First-principles data

1. Ga3As2P [I-4m2]: DFT-PBE elastic-constant Debye temperature TD 354.3 K
2. LuFeB3P [Pbam]: DFT-PBE cell parameter a 6.046 Å, unit-cell parameter b 11.90 Å, cell parameter along the c axis 3.505 Å
3. W2MoS6, 2D sheet: HSE06@PBE calculated VBM–CBM gap 2.34 eV
4. LiCaGa2 [F-43m]: DFT-PBEsol density of states within about 0.2 eV of the Fermi energy 0.482 states/eV per atom, ⟨vF⟩ 5.719 10⁵ m/s
5. AlGaAsP [Pm], [010] axis strained by -4.5%, remaining dimensions unchanged: DFT-PBEsol calculated VBM–CBM gap 0.68 eV
6. NiCu2Al [Cmmm]: DFT-PBE average volume per atom 12.3 Å3/atom
7. rock-salt NbC, biaxial ε∥ = -1.5%, (111) plane: DFT-PBEsol cell parameter a 4.421 Å, mass per unit volume 8.066 g/cm³, ⟨dNN⟩ 2.211 Å, minimum distance from C to its nearest neighbors 2.211 Å, maximum distance from C to its first-shell neighbors 2.211 Å, strain component in the direction normal to (111) 1.170 % [measured: unstrained NbC (Fm-3m): a = 4.471 Å (before irradiation); unstrained NbC (cubic, Fm-3m): density = 7.82 g/cm³ (theoretical (fully dense))]
8. ordered Ta0.5Nb0.5As [Imm2], biaxial ε∥ = +1%, (001) plane: DFT (r2SCAN) maximum distance from Nb to its first-shell neighbors 2.641 Å, strain component in the direction normal to (001) -0.908 %
9. WMoS2Se2 [Cm], +3.6% uniaxial strain along [001], other dimensions held: PET-OMAD-S+D3(BJ) (machine-learned potential) E_strain 15.03 meV atom⁻¹, applied uniaxial stress (σ > 0 for tension) 7.438 GPa
10. TaFeSr2O6 [P4/mmm], ε_[100] = -1.6%, uniaxial: DFT-PBEsol net spin moment 0.35 μB per atom
11. Al2YN3 [P-3m1]: r²SCAN+rVV10 (remark: without LO-TO splitting) top zone-centre optical mode 740 cm^-1
12. Sn2PbSeTe2 [P21/m]: DFT-PBEsol (remark: doubtful: it includes the strain energy of another functional's geometry) ΔEf -0.34 eV atom⁻¹
13. InGaAsSb [R3m], ε_[0001] = +3%, uniaxial: DFT (LDA) cell parameter a 4.252 Å, cell parameter along the c axis 21.56 Å, mass per unit volume 5.625 g/cm³, ⟨dNN⟩ 2.546 Å, minimum distance from In to its nearest neighbors 2.628 Å, maximum distance from In to its first-shell neighbors 2.848 Å
14. ordered W0.625Mo0.375 [P2], P = 8 GPa: AM05 average volume per atom 15.2 Å3/atom
15. SrClI [F-43m]: DFT-PBEsol cell parameter a 7.474 Å, mass per unit volume 3.977 g/cm³, ⟨dNN⟩ 3.236 Å [measured: SrClI (phase not stated): density = 4.1 g/cm³ (Eu2+-doped)]
16. SnSiO4 [Cmmm]: WC minimum optical phonon frequency ω_min at the Γ point (imaginary modes negative) 99.98 cm^-1
17. ordered W0.75Mo0.25S2 [P-6m2], [1-100] axis strained by +1%, remaining dimensions unchanged: PBE+D3(BJ) (remark: doubtful: the k-points may have missed a band edge, or a crossing of bands) calculated VBM–CBM gap 0.83 eV [measured: W0.75Mo0.25S2 (alloy, P63/mmc): band gap = 2.27 eV (1 layer, 300 K, scanning tunnelling spectroscopy)]
18. Ti2ZrBa3O9 [P4mm], P = 5 GPa: rigid-ion Morse (force field) average volume per atom 13.2 Å3/atom
19. SnCdN2 [R3m]: MACE-MPA-0 (machine-learned potential) (remark: without LO-TO splitting) top zone-centre optical mode 600 cm^-1
20. orthorhombic tridymite (SiO2) [C222_1], biaxial ε∥ = +2%, (100) plane: DFT-PBE calculated minimum vertical band gap 5.410 eV [measured: unstrained SiO2 (P42/mnm): optical gap = 8.75 eV (single crystal, 290 K, optical absorption threshold)]
21. 1T-HfS2: r²SCAN+D3(BJ) (remark: without LO-TO splitting) top zone-centre optical mode 339 cm^-1 [measured: highest zone-centre phonon = 340.2 cm⁻¹ (1T, 300 K, Raman scattering)]
22. Mo [Im-3m]: SevenNet-0 (machine-learned potential) average volume per atom 15.9 Å3/atom [measured: volume = 15.59 Å³/atom (diffraction)]
23. ordered Ga0.6Al0.4P [Cm], ε_[100] = -1%, uniaxial: GFN1-xTB (tight binding) E_strain 0.798 meV atom⁻¹, applied uniaxial stress (σ > 0 for tension) -1.174 GPa
24. CuAu-ordered In0.5Ga0.5Sb, biaxial ε∥ = -1%, (001) plane: PBE+D3(BJ) average volume per atom 31.6 Å3/atom